PET-OMAD-S (machine-learned potential) run on LuRh3B (#221) finished: incompressibility = 187 GPa
DFT (PBEsol) run on TaNbC2 (P4/nmm), 2 + 2 superlattice finished: incompressibility = 333 GPa
DFT-LDA run on CsRb2I3 (P-3m1) finished: incompressibility = 18 GPa
DFT (PBEsol) run on Zr (#225) finished: incompressibility = 96 GPa [experimental value: Zr (hcp, P63/mmc): bulk modulus 89.8 GPa (polycrystal, 298 K)]
DFT-LDA run on rock-salt LiCl (#225) finished: incompressibility = 41 GPa [experimental value: bulk modulus 29.8 GPa (rocksalt, 298 K, isothermal, from compiled compressibilities)]
DFT (PBE) run on NaLiN2O6 (#148) finished: incompressibility = 32 GPa
PET-OMAD-S (machine-learned potential) run on LiBeAs (P4/nmm) finished: incompressibility = 54 GPa
DFT (PBEsol) run on Ag2CuAl (#156) finished: incompressibility = 121 GPa
r2SCAN meta-GGA run on Ti2Mo2CN (#119) finished: incompressibility = 195 GPa
SevenNet-l3i5 (machine-learned potential) run on Pt2CuAl (#119) finished: incompressibility = 187 GPa
DFT (PBEsol) run on ScNi2Si2 (#139) finished: incompressibility = 156 GPa
PET-OMAD-S (machine-learned potential) run on Ti4FeRe3 (Im-3m) finished: incompressibility = 212 GPa
DFT-LDA run on rock-salt MgS (#225) finished: incompressibility = 83 GPa [experimental value: bulk modulus 78.9 GPa (powder, high-pressure equation of state)]
PET-OMAD-S (machine-learned potential) run on Ca4S3O (#221) finished: incompressibility = 67 GPa
PET-OMAD-S (machine-learned potential) run on In3AlAs4 (P-4m2) finished: incompressibility = 55 GPa
DFT-LDA run on CaO finished: incompressibility = 129 GPa [experimental value: bulk modulus 112.5 GPa (rock salt, single crystal, 298 K, adiabatic, ultrasonic pulse)]
PET-OMAD-S (machine-learned potential) run on NbTaVC2 (R3m) finished: incompressibility = 230 GPa
DFT (PBEsol) run on NaSnAs (P63mc) finished: incompressibility = 29 GPa
PET-OMAD-S (machine-learned potential) run on Ca3PbSe4 (#221) finished: incompressibility = 52 GPa
DFT (PBEsol) run on A15 V3Si finished: incompressibility = 208 GPa [experimental value: bulk modulus 176.37 GPa (298 K, adiabatic)]
DFT (PBEsol) run on ZnTe, +1% biaxial strain in the (111) plane finished: incompressibility = 49 GPa [experimental value: unstrained ZnTe (F-43m): bulk modulus 50 GPa]
DFT-LDA run on tetragonal BaO2 finished: incompressibility = 91 GPa [experimental value: bulk modulus 105 GPa]
DFT (PBEsol) run on B3 ZnO, +0.75% biaxial strain in the (001) plane finished: incompressibility = 145 GPa [experimental value: unstrained ZnO (wurtzite, P63mc): bulk modulus 144 GPa (single crystal, average computed from measured stiffnesses)]
PET-OMAD-S (machine-learned potential) run on RuTe2 (#205) finished: incompressibility = 111 GPa